Computed values

1. orthorhombic LiRaAgAs2 (lithium radium silver arsenide) (F222): r²SCAN theoretical band gap 0.00 eV
2. tetragonal TiTaIn2 intermetallic (P4/mmm): HSE06 theoretical band gap 0.00 eV
3. tetragonal Mg3Pd2In intermetallic (P4/mmm), (110) facet, film thickness 4.4 Å: rev-vdW-DF2 theoretical band gap 0.00 eV
4. Sr5SSe4 (I4/mmm): LDA theoretical band gap 2.04 eV
5. orthorhombic Ca2MgNi2 intermetallic (Immm): HSE06 theoretical band gap 0.00 eV
6. trigonal WTiSiC3 (P3m1): sX-LDA theoretical band gap 0.00 eV
7. rhombohedral SrPdGa2 intermetallic (R-3m): PBEsol theoretical band gap 0.00 eV
8. monoclinic AlGaGe2O7 (Cc): WC theoretical band gap 3.15 eV
9. rhombohedral CdHg3ZnTe5 (cadmium mercury zinc telluride) (R3m): HSE06 theoretical band gap 0.42 eV
10. tetragonal magnesium scandium selenide (P-42m): RS-DDH theoretical band gap 3.45 eV [experiment: MgSc2Se4 (Fd-3m): band gap = 2.3 eV (powder, optical absorption)]
11. AuCu8, (101) film, about 10 Å thick ({311} on the underlying cubic axes), with Mn for the outermost Cu: PBEsol theoretical band gap 0.00 eV
12. BaPt4Si4 (I4/m): r²SCAN theoretical band gap 0.00 eV
13. Mg3CdTi4N8 (P1): SCAN theoretical band gap 2.54 eV
14. Ta3W2Ru (P4/mmm), (101) surface, 12.1 Å film: optB88-vdW theoretical band gap 0.00 eV
15. tetragonal Mn2FeAl3 intermetallic (P4/mmm), (110) facet, film thickness 4.0 Å: HSE06 theoretical band gap 0.00 eV
16. Mn2ZnO6 (P-31m), (10-11) surface, 11.9 Å film: vdW-DF-cx theoretical band gap 0.00 eV
17. NiAu4 (I4/m), (110) surface, 4.5 Å film: PBEsol+DMFT theoretical band gap 0.00 eV
18. monoclinic Ta2CSe2 (C2/m): vdW-DF-cx theoretical band gap 0.00 eV
19. monoclinic potassium dithiomolybdate(001) surface (C2/c), film thickness 12.3 Å: vdW-DF2 theoretical band gap 2.37 eV
20. hexagonal sodium diselenide (P63/mmc): LDA theoretical band gap 0.36 eV
21. PdPS (P213), (001) surface, 5.8 Å film: HSE06 theoretical band gap 0.00 eV [experiment: bulk PdPS (Pbcn): band gap = 1.4 eV (single crystal, 300 to 450 K, thermal gap, twice the activation energy, resistivity vs temperature)]
22. La5NS4 (R-3m), (11-20) surface, 4.0 Å film: PBEsol theoretical band gap 0.00 eV
23. monoclinic vanadyl molybdate(010) surface (Cm), film thickness 5.6 Å: BLYP theoretical band gap 0.00 eV [experiment: bulk VMoO5 (P4/n): band gap = 1.6 eV (photoacoustic spectroscopy)]
24. Cr8Ru5, (10-11) film, about 8 Å thick: HISS theoretical band gap 0.00 eV